PBE run on K2CO3 [P63/mmc] (remark: without LO-TO splitting) finished: maximum zone-center phonon frequency (no LO-TO splitting) = 1372 cm-1
PBEsol run on cubic SnTiBa₂O₆ [Fm-3m], +0.8% biaxial strain in the (001) plane (remark: without LO-TO splitting) finished: maximum zone-center phonon frequency (no LO-TO splitting) = 739 cm-1
PET-OMAD-S (machine-learned potential) run on cubic PbZn [Pm-3m] (remark: without LO-TO splitting) finished: maximum zone-center phonon frequency (no LO-TO splitting) = 86 cm-1
rSCAN run on PtS₂ (platinum disulphide), nanosheet, +4.8% biaxial strain in its plane (remark: without LO-TO splitting) finished: maximum zone-center phonon frequency (no LO-TO splitting) = 319 cm-1
PBEsol run on tetragonal PdTl₂Cl₄ [P4/mmm] (remark: without LO-TO splitting) finished: maximum zone-center phonon frequency (no LO-TO splitting) = 329 cm-1 [experimental value: highest zone-centre phonon 325.5 cm⁻¹ (powder, far-infrared absorption)]
PBEsol run on NaCl-type hafnium(IV) carbide, -2% biaxial strain in the (001) plane (remark: without LO-TO splitting) finished: maximum zone-center phonon frequency (no LO-TO splitting) = 506 cm-1
PBEsol run on monoclinic ScInO₃ [C2/m] (remark: without LO-TO splitting) finished: maximum zone-center phonon frequency (no LO-TO splitting) = 649 cm-1
GFN1-xTB (tight binding) run on graphite (C) [P63/mmc] (remark: without LO-TO splitting) finished: maximum zone-center phonon frequency (no LO-TO splitting) = 1426 cm-1 [experimental value: highest zone-centre phonon 1588 cm⁻¹ (graphite, E1u infrared-active mode, infrared spectroscopy)]
SevenNet-0 (machine-learned potential) run on rhombohedral NbLi₂AsO₆ [R3] (remark: without LO-TO splitting) finished: maximum zone-center phonon frequency (no LO-TO splitting) = 706 cm-1
LDA run on rhombohedral ordered Mg₀.₅Hg₀.₅S [R3m], -2.4% uniaxial strain along [11-20], other dimensions held (remark: without LO-TO splitting) finished: maximum zone-center phonon frequency (no LO-TO splitting) = 359 cm-1
SevenNet-l3i5 (machine-learned potential) run on InS, sheet, on the lattice of InSe (remark: without LO-TO splitting) finished: maximum zone-center phonon frequency (no LO-TO splitting) = 234 cm-1
MACE-MPA-0 (machine-learned potential) run on cubic AlCo₂Mo [Fm-3m] (remark: without LO-TO splitting) finished: maximum zone-center phonon frequency (no LO-TO splitting) = 312 cm-1
PBEsol run on beta-silver monoiodide [P6₃mc] (remark: without LO-TO splitting) finished: maximum zone-center phonon frequency (no LO-TO splitting) = 124 cm-1 [experimental value: AgI (P63mc): highest zone-centre phonon 112 cm⁻¹ (nanostructure, Raman scattering)]
PET-OMat-S (machine-learned potential) run on tetragonal NiAuO₂ [P-4m2] (remark: without LO-TO splitting) finished: maximum zone-center phonon frequency (no LO-TO splitting) = 627 cm-1
LDA run on beta-anhydrous magnesium chloride [P-3m1] (remark: without LO-TO splitting) finished: maximum zone-center phonon frequency (no LO-TO splitting) = 365 cm-1
r2SCAN run on PbO, sheet, +1% biaxial strain in its plane (remark: without LO-TO splitting) finished: maximum zone-center phonon frequency (no LO-TO splitting) = 507 cm-1